| crystal | space group | system | method | remark | result | measured |
|---|---|---|---|---|---|---|
| rock-salt sodium bromide | Fm-3m | - | GW (G0W0 from PBE) | - | theoretical E_gap 6.55 eV | band gap 7.5 eV (NaCl structure, approximate value) |
| CoNiCuAl3 | Amm2 | [100]–[001] shear strain: +1.5% | PBEsol | - | electronic density of states near the Fermi level (within about 0.2 eV) 0.440 states/eV per atom; E_strain 1.017 meV/atom; shear component of the stress tensor 1.845 GPa | - |
| La2S2Te | P-3m1 | - | PBE | - | hole conductivity effective mass (directional harmonic mean) 0.533 m_e | - |
| ordered Bi2S1.5Te1.5 | - | nanosheet, in-plane ε_xx = ε_yy = +2.4% | PBE+D3(BJ) | - | electron effective mass 0.13 m_e | - |
| ordered Sn0.5Si0.5O2 | C2 | ε_biax = +2.4% in the (010) plane, all other strains zero | HSE06@PBE | - | theoretical E_gap 4.03 eV | - |
| Ba2ZrTiO6 | Amm2 | [010]–[100] shear strain: +1.12% | rigid-ion Morse (force field) | doubtful | E_strain 0.550 meV/atom; shear component of the stress tensor 1.136 GPa | - |
| RuAsI | P-6m2 | in the MoAsI lattice | optB88-vdW | - | magnetization M 0.19 μB/atom | - |
| NiAs-type MoN | P63/mmc | at 10 GPa | PET-MAD-S 1.6 (machine-learned potential) | - | average volume per atom 9.7 A^3/atom | MoN (P63mc) at ambient pressure: volume 10.01 Å³/atom (diffraction) |
| GeHfO4 | P-421m | - | PBE | - | electron effective mass 0.40 m_e | - |
| GaSc4Al2N7 | I4mm | +0.75% biaxial strain in the (110) plane | PBE | - | strain component in the direction normal to (110) -0.509 % | - |
| Ca2FeMoSb4 | P-4m2 | at 6 GPa | revPBE | - | electronic density of states near the Fermi level (within about 0.2 eV) 0.502 states/eV per atom; DOS spin polarization near E_F -9.50 %; highest spin moment of any atom 2.268 Bohr magnetons | - |
| hexagonal tungsten disilicide | - | -3.6% (0001) biaxial strain | optB88-vdW | - | E_strain 48.14 meV/atom; mean in-plane stress (negative in compression) -16.85 GPa | - |
| CrPt2CoO4 | P-1 | +0.8% (010) biaxial strain | PBEsol | - | magnetization M 0.00 μB/atom | - |
| ZnTe (zinc telluride) | - | -1.2% (001) biaxial strain | Stillinger-Weber (force field) | - | E_strain 1.765 meV/atom; mean in-plane stress (negative in compression) -0.838 GPa | - |
| HfZrCN | P-6m2 | -2% biaxial strain in the (0001) plane | AM05 | - | N(E_F) 0.246 states/eV per atom; E_strain 18.44 meV/atom; mean in-plane stress (negative in compression) -12.49 GPa | - |
| Na2MgVF8 | I-4 | - | PBE+U | - | average volume per atom 12.6 A^3/atom | - |